1. tetragonal BaPt2Ga2 [No. 129], (100)-oriented surface, film thickness 8.9 Å: r2SCAN surface energy γ 0.79 J/m2
2. tetragonal TaO2 [No. 88], (110)-oriented surface, film thickness 3.4 Å: SevenNet-0 (machine-learned potential) surface energy γ 1.09 J/m2
3. trigonal AuInSb [No. 156], (11-20)-oriented surface, film thickness 6.1 Å: r2SCAN average nearest-neighbor distance ⟨d_NN⟩ 2.713 Å, vertical distance between the film's topmost and bottommost nuclei 5.373 Å, shortest interatomic contact 2.682 Å
4. Mg2TaN3, slab model of the (100) surface, ~10 Å slab cut parallel to the {11-20} planes of the hexagonal parent structure: vdW-DF computed min. direct gap 3.139 eV
5. orthorhombic MoP2 [No. 36]: HISS computed energy gap 0.00 eV; vs lab value: band gap 0 eV (orthorhombic Cmc21, metallic, no gap)
6. orthorhombic SeO2 [No. 26], Au_Se (site 2 of 2), substituted fraction x = 1/8: r²SCAN+rVV10 net spin magnetisation per cell 1 μ_B, max. atomic spin moment m_s 0.351 μ_B
7. Pd5Au2Sb [I4/mmm]: r2SCAN lattice parameter along the a axis 4.130 Å, c-axis lattice parameter 15.16 Å, density 13.46 g cm⁻³, average nearest-neighbor distance ⟨d_NN⟩ 2.784 Å, shortest interatomic contact 2.771 Å
8. monoclinic Ba2WO3F4 [No. 9], Br_F (site 3 of 4), substituted fraction x = 1/16: HSE06 computed largest E_g near the Fermi energy 4.129 eV, computed energy separation between the highest filled and lowest empty states 4.129 eV